First-principles data

Task: estimate the r²SCAN+D3(BJ) result for In2TeSe (R3m, #160).
Answer: unit cell dimension a 4.174 Å, length of lattice vector c 25.95 Å, density 5.550 g cm⁻³, mean nearest-neighbour distance 2.742 Å, shortest center-to-vertex distance in the Se coordination polyhedron 2.686 Å and longest Se–neighbour distance in the first coordination sphere 2.686 Å

Q: What does r2SCAN meta-GGA give for Fe5Pt2Ni3 (P4/mmm) (+1% biaxial strain in the (001) plane)?
A: The calculated band gap is 0.00 eV.

Q: What does DFT (PBEsol) give for MgZnTe2 (R3m)?
A: The volume per atom is 30.6 Å3/atom.

Task: estimate the PET-MAD-S 1.6 (machine-learned potential) result for WMoO6 (P21/m, #11) (remark: without LO-TO splitting).
Answer: ω_max(Γ) 1009 cm-1

Task: estimate the DFT (PBE) result for zinc-blende PbTe (F-43m).
Answer: c11 26.79 GPa, c12 23.43 GPa and c44 -4.47 GPa

Q: What does DFT (PBEsol) give for InGaN2 (P3m1, #156) (+3.6% shear deformation between [0001] and [1-100]) (remark: without LO-TO splitting)?
A: The ω_max(Γ) is 645 cm-1.

Q: What does PET-OMat-S (machine-learned potential) give for NiCo2Si3 (P4/mmm)?
A: The ΔE_f is -0.37 eV per atom.

Q: What does DFT (PBE) give for a 2D form of GaTe (gallium monotelluride) (keeping the GaSe lattice)?
A: The electron effective mass m* is 0.28 m_e.

Q: What does DFT (PBEsol) give for Ce3Tl (Pm-3m)?
A: The N(E) within ~0.2 eV of E_F is 3.320 states/eV per atom, the Fermi velocity averaged over the Fermi surface is 1.257 10⁵ m/s, the near-E_F spin polarization is 36.50 % and the highest spin magnetic moment among all atomic sites is 0.651 μ_B.

Q: What does DFT-LDA give for CoPd2NiGe4 (Pm) (+0.75% uniaxial strain along [001])?
A: The N(E) within ~0.2 eV of E_F is 0.314 states/eV per atom, the total energy per atom referenced to zero strain is 0.337 meV per atom and the axial stress under uniaxial loading (tensile positive) is 0.954 GPa.

Q: What does r2SCAN meta-GGA give for Y2O2Se (yttrium oxyselenide) (I4/mmm, #139) (under 3 GPa)?
A: The calculated direct band gap is 3.159 eV.

Task: estimate the DFT (PBE) result for NaMgAs (P4/nmm, #129) (+2.4% (001) biaxial strain).
Answer: unit cell dimension a 4.525 Å, length of lattice vector c 7.066 Å, density 2.805 g cm⁻³, mean nearest-neighbour distance 2.802 Å, shortest center-to-vertex distance in the Mg coordination polyhedron 2.720 Å and longest Mg–neighbour distance in the first coordination sphere 2.720 Å
As measured, unstrained NaMgAs (P4/nmm) has a = 4.422 Å.

Task: estimate the DFT (PBEsol) result for Pt3Ni3GeSi2 (I-4m2, #119).
Answer: unit cell dimension a 3.776 Å, length of lattice vector c 17.92 Å, density 11.57 g cm⁻³, mean nearest-neighbour distance 2.375 Å, shortest center-to-vertex distance in the Si coordination polyhedron 2.347 Å and longest Si–neighbour distance in the first coordination sphere 2.386 Å

Q: What does rigid-ion Morse (force field) give for Cu2ZnSiO4 (P-3m1, #164)?
A: The lowest Γ-point phonon frequency excluding acoustic modes (imaginary reported as negative) is -167.4 cm-1.

Task: estimate the DFT (PBE) result for BaPdAgIn2 (I4mm).
Answer: calculated band gap 0.00 eV

Task: estimate the DFT (PBE) result for hexagonal-diamond Ge (P63/mmc) (-1.5% uniaxial strain along [11-20]).
Answer: volume per atom 23.7 Å3/atom
Measurements on unstrained Ge (Fd-3m) find a volume of 22.63 Å³/atom (diffraction).

Task: estimate the TPSS result for Mn5NiSnGe (Amm2, #38).
Answer: magnetic moment 1.12 Bohr magnetons per atom

Task: estimate the DFT (PBEsol) result for IrCuAl6 (P-6m2, #187) (under 2.5 GPa).
Answer: unit cell dimension a 4.275 Å, length of lattice vector c 7.548 Å, density 5.805 g cm⁻³ and mean nearest-neighbour distance 2.468 Å

Q: What does PET-OMat-S (machine-learned potential) give for HfCoNiSi2 (I-4m2, #119) (+0.75% shear deformation between [100] and [001])?
A: The total energy per atom referenced to zero strain is 0.246 meV per atom and the tangential stress is 0.753 GPa.

Q: What does DFT (PBEsol) give for Mo3RuCN3 (P3m1, #156)?
A: The volume per atom is 9.9 Å3/atom.

Q: What does DFT (PBEsol) give for YPtSn (F-43m, #216)?
A: The volume per atom is 23.6 Å3/atom.

Q: What does r2SCAN meta-GGA give for a 2D form of Hf4TiSe10 (ε_biax = -1% in plane)?
A: The ionization potential is 5.70 eV.

Task: estimate the r2SCAN meta-GGA result for VAl3O6 (R3, #146).
Answer: calculated band gap 0.89 eV

Task: estimate the AM05 result for Ag2PbGeTe4 (Ama2) (-0.8% biaxial strain in the (001) plane).
Answer: volume per atom 30.5 Å3/atom